{"formula": "Mn6AgZnN2", "sg": "P4/mmm", "case": "uniaxial strain ∥ [110]: +3%", "xc": "WC", "density of states within about 0.2 eV of the Fermi level [states/eV per atom]": 0.828, "spin polarisation near the Fermi level [%]": -19.44, "largest spin moment on one atom [μB]": 2.727}
{"formula": "Y2GaAlP4", "sg": "Cm", "xc": "DFT (PBEsol)", "density [g/cm³]": 3.288, "mean distance to the nearest neighbour [Å]": 2.447, "lattice constant a [Å]": 15.56, "lattice constant b [Å]": 4.089, "lattice constant c [Å]": 7.074, "β of the conventional cell [°]": 116.6}
{"formula": "BaSrTi2O6", "sg": "P4/mmm", "case": "(001)-plane biaxial strain: -1.5%", "xc": "rigid-ion Morse (force field)", "energy relative to the unstrained cell [meV/atom]": 4.239, "mean in-plane stress, positive in tension [GPa]": -3.719}
{"formula": "NiZnN2Cl2", "sg": "Amm2", "case": "at 6 GPa", "xc": "rev-vdW-DF2", "lattice constant a [Å]": 3.487, "lattice constant b [Å]": 3.185, "lattice constant c [Å]": 14.73, "density [g/cm³]": 4.525, "mean distance to the nearest neighbour [Å]": 1.969, "shortest distance from Cl to its first shell of neighbours [Å]": 1.989}
{"formula": "SnTe2", "sg": "P-3m1", "case": "constrained to the PtTe2 lattice", "xc": "vdW-DF-cx", "calculated band gap [eV]": 0.0}
{"formula": "ScTeCl", "case": "sheet", "xc": "r²SCAN+rVV10", "ionization potential [eV]": 7.3}
{"formula": "Ge4S2SeTe", "sg": "Pmmm", "xc": "DFT-LDA", "volume [Å³/atom]": 21}
{"formula": "Zn3STe2", "sg": "P3m1", "xc": "DFT (PBE)", "electron effective mass [m_e]": 0.09}
{"formula": "RbK5Cl6", "sg": "C2/m", "case": "(100)-plane biaxial strain: +2.25%", "xc": "DFT (PBEsol)", "electron effective mass [m_e]": 0.44}
{"formula": "MoWB8", "sg": "C2/m", "xc": "rev-vdW-DF2", "remark": "doubtful: it includes the strain energy of another functional's geometry", "formation energy [eV/atom]": -0.1}
{"formula": "CO2", "sg": "P6_222", "xc": "DFT (PBEsol)", "volume [Å³/atom]": 8, "lab value": "CO2 (Pa-3): volume 14.82 Å³/atom (150 K, diffraction)"}
{"formula": "InGa5Se4S2", "sg": "Cm", "case": "(100)-plane biaxial strain: +1.2%", "xc": "PBE+D3(BJ)", "volume [Å³/atom]": 25}
{"formula": "YZnGaO4", "sg": "R3m", "case": "+1.6% biaxial strain in the (10-10) plane, other dimensions held", "xc": "DFT (PBE)", "energy relative to the unstrained cell [meV/atom]": 6.795, "mean in-plane stress, positive in tension [GPa]": 5.040}
{"formula": "PtNi5Si3", "sg": "Amm2", "case": "(001)-plane biaxial strain: +1.2%", "xc": "PET-OMat-S (machine-learned potential)", "remark": "doubtful: it relaxed to a cell whose proportions differ from the given one's by over 8%", "volume [Å³/atom]": 12}
{"formula": "NbWGeSi3", "sg": "Cm", "xc": "DFT (PBE)", "volume [Å³/atom]": 15}
{"formula": "ReSSe", "sg": "R3m", "xc": "revTPSS", "calculated band gap [eV]": 0.0, "lab value": "ReSSe (alloy, P-1): optical gap 1.39 eV (exciton peak in optical absorption)"}
{"formula": "Ti5Nb", "sg": "Pmmm", "xc": "LDA (VWN)", "density of states within about 0.2 eV of the Fermi level [states/eV per atom]": 1.755}
{"formula": "Fe3CoTe4", "sg": "P-4m2", "case": "(001)-plane biaxial strain: +3%, cell clamped out of plane", "xc": "rev-vdW-DF2", "magnetic moment [μB/atom]": 0.6}
{"formula": "InGa3Se2S2", "sg": "P3m1", "xc": "PET-OMat-S+D3(BJ) (machine-learned potential)", "bulk modulus [GPa]": 33}
{"formula": "PbSn2O3", "sg": "P4/nmm", "case": "uniaxial strain ∥ [001]: -1.5%", "xc": "rev-vdW-DF2", "lattice constant a [Å]": 3.905, "lattice constant c [Å]": 14.65, "density [g/cm³]": 7.326, "mean distance to the nearest neighbour [Å]": 2.267, "shortest distance from O to its first shell of neighbours [Å]": 2.257, "longest distance from O to its first shell of neighbours [Å]": 2.314}
{"formula": "Ruddlesden–Popper K2NiF4", "case": "(001)-plane biaxial strain: -1.2%", "xc": "PET-OMat-S (machine-learned potential)", "volume [Å³/atom]": 15, "lab value": "unstrained K2NiF4 (I4/mmm): volume 15.06 Å³/atom (diffraction)"}
{"formula": "Cs2NaSbCl6 double perovskite", "xc": "r2SCAN meta-GGA", "electron effective mass [m_e]": 0.60}
{"formula": "Sb2MnFeO6", "sg": "R3", "xc": "DFT (PBE)", "remark": "not the ground state", "formation energy [eV/atom]": -1.3}
{"formula": "Ge3Si3N8", "sg": "R-3m", "xc": "HSE06 hybrid DFT", "calculated band gap [eV]": 3.8}
{"formula": "Ca2PdHgO4", "sg": "P4/mmm", "xc": "SevenNet-0 (machine-learned potential)", "volume [Å³/atom]": 18}
{"formula": "GeSO3", "sg": "P2_1/m", "xc": "DFT (PBEsol)", "volume [Å³/atom]": 15}
{"formula": "MgCdSeTe", "sg": "Pmm2", "xc": "r2SCAN meta-GGA", "volume [Å³/atom]": 31}
{"formula": "BaTiO3", "sg": "Pm-3m", "case": "on the lattice of SrTiO3", "xc": "DFT (PBE)", "mean distance to the nearest neighbour [Å]": 2.132, "mean distance from the Ba site to its 12 nearest neighbours [Å]": 2.785}
{"formula": "c-Na3SbS4", "case": "uniaxial strain ∥ [111]: +1%", "xc": "DFT (PBEsol)", "lattice constant a [Å]": 7.105, "density [g/cm³]": 2.954, "mean distance to the nearest neighbour [Å]": 2.561, "shortest distance from Na to its first shell of neighbours [Å]": 2.903, "longest distance from Na to its first shell of neighbours [Å]": 2.940, "mean transverse strain [%]": -0.427, "lab value": "unstrained Na3SbS4 (cubic, I-43m): a = 7.191 Å"}
{"formula": "PtS2", "case": "isolated sheet, isotropic in-plane strain of +2%", "xc": "PBE+SOC", "hole mass (harmonic mean over directions) [m_e]": 0.847}
{"formula": "CrNbSe4", "case": "sheet", "xc": "DFT (PBEsol)", "magnetic moment [μB/atom]": 0.4}
{"formula": "SnSi3", "sg": "P-4m2", "xc": "PET-OMAD-S (machine-learned potential)", "volume [Å³/atom]": 23}